Simulation summary

| Formula | Space group | System | Functional | Remark | Result | observed |
|---|---|---|---|---|---|---|
| monoclinic hafnium dioxide | #14 | - | MACE-MPA-0+D3(BJ) (machine-learned potential) | - | volume per atom 11.6 Å³/atom | volume 11.53 Å³/atom (diffraction) |
| Lu4PSb3 | #221 | - | DFT-PBE | - | calculated HOMO-LUMO gap 0.000 eV | - |
| (11-20)-oriented AsB2Sb surface | #160 | thickness t = 7.1 Å | DFT-r2SCAN | doubtful: it includes the strain energy of another functional's geometry | E_surf 1.25 J/m2 | - |
| Cs2TiCl3Br3 | R3m | - | PET-OMat-S (machine-learned potential) | - | elastic constant C44 3.82 GPa | - |
| (010)-oriented Ag3Br4Li surface | #12 | thickness t = 10.2 Å | DFT-PBE | - | CBM depth below vacuum 4.19 eV | - |
| (010)-oriented HfTa3 surface | #65 | thickness t = 7.1 Å | DFT-PBEsol | - | near-Fermi-level density of states (DOS, window half-width ≈ 0.2 eV) 1.564 states/eV per atom | - |
| Ga2AlAs3 | P3m1 | (11-20) surface, 8.1 Å film | DFT-PBE | - | CBM depth below vacuum 3.99 eV | - |
| (001)-oriented O8Te3Zn2 surface | #15 | thickness t = 5.8 Å | HSE06@PBE | - | CBM depth below vacuum 2.18 eV | - |
| Cu2S2Se2SnZn | #42 | - | DFT-PBEsol | - | unit cell dimension a 7.753 Å; b 7.836 Å; unit-cell parameter c 11.07 Å | - |
| YMoSe3 | P3m1 | sheet, 1 layer | DFT (LDA) | doubtful | workfunction 4.42 eV | - |
| WTeSe | P63mc | - | rev-vdW-DF2 | - | volume per atom 23.0 Å³/atom | - |
| SnGeSeTe | R3m | - | DFT-PBEsol | - | formation energy from the elements -0.26 eV per atom | - |
| silicon phosphide | - | C substitutional on P (site 2 of 3) in a sheet, on 1 of 18 sublattice sites | DFT-PBE | - | ionization potential (IP) 5.30 eV | - |
| Mg5O8Zn3 | #160 | F substitutional on O (site 3 of 8), 4.17% F doping | DFT-PBEsol | - | calculated widest DOS gap near the Fermi level EF 1.762 eV; calculated HOMO-LUMO gap 0.000 eV | - |
| (001)-oriented orthorhombic platinum silicide surface | - | thickness t = 12.0 Å | DFT-PBE | - | average nearest-neighbour interatomic distance 2.420 Å; slab thickness between the outermost nuclei 10.95 Å; smallest interatomic separation 2.382 Å | - |
| (10-10)-oriented AsW surface | #186 | thickness t = 10.5 Å | revPBE | - | workfunction 4.29 eV | - |
| potassium hexachlorotungstate(IV) | #225 | - | DFT (LDA) | - | volume per atom 23.0 Å³/atom | - |
| (001)-oriented rock-salt lanthanum monotelluride surface | #225 | thickness t = 16.2 Å | RPBE | - | workfunction 2.90 eV | - |
| Cd3SSe3Zn | #160 | neutral vacancy on the Zn sublattice, 32-atom supercell | DFT-PBE | - | average outward displacement of the defect's nearest neighbors -0.045 Å; greatest distance moved by any host atom 0.108 Å | - |
| (11-20)-oriented Co3Si5Zn surface | #156 | thickness t = 5.7 Å | SevenNet-0 (machine-learned potential) | - | E_surf 1.10 J/m2 | - |
| CoIr2Si6 | Immm | - | DFT (LDA) | doubtful: it includes the strain energy of another functional's geometry | formation energy from the elements -0.56 eV per atom | - |
| AlAs2Sc | #166 | S substitutional on As, 25% S doping | DFT-PBE | - | near-Fermi-level density of states (DOS, window half-width ≈ 0.4 eV) 0.376 states/eV per atom | - |
| hafnon (hafnium orthosilicate) | - | - | DFT (LDA) | - | calculated bandgap 5.49 eV | HfSiO4 (amorphous): band gap 6.0 eV |
| (10-10)-oriented tungsten mononitride surface | #194 | thickness t = 7.3 Å | PET-OMat-S (machine-learned potential) | - | E_surf 2.05 J/m2 | - |